First-principles data

Calculations on AuGe4 (space group Ccce) with mBEEF yield a V/N of 18.4 Å³/atom.

Calculations on α-N (space group Pa-3) with r2SCAN+D3(BJ) (remark: doubtful) yield a cell parameter a of 5.558 Å, a density of 1.083 g cm⁻³ and an average nearest-neighbor distance of 1.093 Å. In the lab, N (Pa-3) shows a = 5.661 Å (α, below -237.6 °C) and a density of 1.03 g/cm³ (solid, corrected to 0 K).

Calculations on Rb3CoH6 (space group No. 225) (biaxially strained by +2.4% in the (111) plane, cell otherwise fixed) with DFT-HSE06 yield a calculated smallest direct gap of 4.353 eV, a median photon energy of the optical transitions of 8.016 eV, a strain energy per atom of 2.757 meV per atom and a mean in-plane normal stress in the tension-positive convention of 1.216 GPa.

Calculations on Ni6Cu2Sn4BiSb (space group P1) with DFT-r2SCAN yield a near-Fermi-level density of states (DOS, window half-width ≈ 0.4 eV) of 0.447 states/eV per atom.

With DFT-HSE06, we obtain for SnGe4S3Te2 (space group No. 160) (biaxial ε∥ = +0.8%, (0001) plane) a calculated energy gap of 0.73 eV.

With MACE-MPA-0 (machine-learned potential), we obtain for NbTiW4CN5 (space group Pm) a V/N of 10.1 Å³/atom.

Calculations on Ga5As2P3 (space group No. 119) with DFT-r2SCAN yield a V/N of 21.2 Å³/atom.

Calculations on NbNi2 (space group I4/mmm) with WC yield a V/N of 12.7 Å³/atom.

With DFT-r2SCAN, we obtain for In2Ga3As2Bi3 (space group No. 44) a cell parameter a of 4.404 Å, a length of lattice vector b of 4.415 Å, a cell parameter along the c axis of 31.39 Å, a density of 6.615 g cm⁻³, an average nearest-neighbor distance of 2.667 Å and a smallest first-neighbour distance of indium of 2.671 Å.

Calculations on Ba2ZnS3 (space group No. 62) (biaxial ε∥ = -0.8%, (001) plane) with DFT-HSE06 yield a calculated energy gap of 2.96 eV. In the lab, unstrained Ba2ZnS3 (Pnma) shows a band gap of 3.18 eV (powder, optical absorption spectrum).

Calculations on Cu2CoS3 (space group No. 59) with DFT-PBEsol yield a near-Fermi-level density of states (DOS, window half-width ≈ 0.4 eV) of 0.665 states/eV per atom.

With DFT-HSE06, we obtain for HMnOI (space group Pmc21) (-1% biaxial strain in the (010) plane) a magnetic moment of 0.00 μB/atom.

With DFT-r2SCAN, we obtain for Ti8GaN4 (space group I4/m) a V/N of 12.5 Å³/atom.

Calculations on In6AlSb7 (space group No. 146) with DFT-r2SCAN yield a V/N of 34.3 Å³/atom.

Calculations on MoTi3NiSi7 (space group Pmm2) with DFT-r2SCAN yield a formation energy per atom of -0.12 eV per atom.

Calculations on HgGeBi2 (space group I-42d) with DFT (LDA) (remark: doubtful: it includes the strain energy of another functional's geometry) yield a formation energy per atom of 0.22 eV per atom.

With HISS, we obtain for Ca2Ir4InGe3 (space group P-4m2) (-1.2% uniaxial strain along [001]) a calculated energy gap of 0.00 eV.

Calculations on LiC2S2 (space group C2/m) with GW (G₀W₀@r2SCAN) yield a calculated energy gap of 2.06 eV.

With rVV10, we obtain for NbW2MoSe8 (space group No. 156) a B0 of 50 GPa.

Calculations on V3ZnN2 (space group No. 194) with SevenNet-0 (machine-learned potential) yield a formation energy per atom of -0.81 eV per atom.

Calculations on Hf2Nb2WC5 (space group No. 166) with DFT-r2SCAN yield a density of 11.38 g cm⁻³ and an average nearest-neighbor distance of 2.243 Å.

With optB88-vdW, we obtain for TiNb3S4Se4 (space group No. 156) a magnetic moment of 0.00 μB/atom.

Calculations on Be2BO3H (space group No. 167) (biaxial ε∥ = -3%, (0001) plane) with DFT-PBEsol yield an electron effective mass of 1.35 m0.

Calculations on Cu2HgSnSe4 (space group I-4) with SCAN0 yield a calculated smallest direct gap of 0.897 eV. When Cu2HgSnSe4 (tetragonal, I-42m) is measured, the band gap is 0.17 eV.